First-principles data

fcc platinum by TPSS -> calculated energy gap 0.00 eV; vs lab value: band gap = 0 eV (a metal, no gap)
tantalum nitride (TaN) (P-62m, No. 189) by GGA-PBE -> calculated energy gap 0.00 eV; vs lab value: band gap = 0 eV (ε, hexagonal, a metal, no gap)
NaAgTe (P4/nmm, No. 129) by DFT-LDA -> calculated energy gap 0.27 eV
ScSbSe2Te, sheet, two layers, turned 180°, Te over Se by HSE03 (remark: doubtful: the gap is so narrow that the bands may be crossed or inverted) -> calculated energy gap 0.06 eV
Ta2Zr2Si3Ge (Pm) by GGA-PBEsol -> calculated energy gap 0.00 eV
ordered Al0.5Ga0.5N (P-6m2, No. 187), 3/3 superlattice by GGA-PBE -> calculated energy gap 1.84 eV
SrPdPt (Imma), 1 + 1 superlattice by WC -> calculated energy gap 0.00 eV
lanthanum yttrium oxide (LaYO3) (P3m1, No. 156), 1/1 superlattice by DFT-LDA -> calculated energy gap 3.97 eV
WZ aluminum arsenide by GW (G₀W₀@PBE) -> calculated energy gap 2.37 eV; vs lab value: AlAs (F-43m): band gap = 2.16 eV (298 K)
FeCoPt4Ni2 (Pmmm, No. 47), 1/1 superlattice by GGA-PBEsol -> calculated energy gap 0.00 eV
cesium calcium chloride (CsCaCl3) (P6_3/mmc, No. 194) by PBE0@PBE -> calculated energy gap 7.24 eV
cubic barium chloride by DFT-LDA -> calculated energy gap 5.05 eV
PbGeSe2Te, sheet, parallel bilayer, Se-on-Pb stacking by r2SCAN+SOC -> calculated energy gap 0.00 eV
InSe, sheet, two layers, turned 180°, Se over Se by HSE -> calculated energy gap 2.01 eV
defect chalcopyrite HgAl2S4 by HSE06@PBE -> calculated energy gap 3.29 eV
WRuIr2 (Pmm2, No. 25) by GGA-PBE -> calculated energy gap 0.00 eV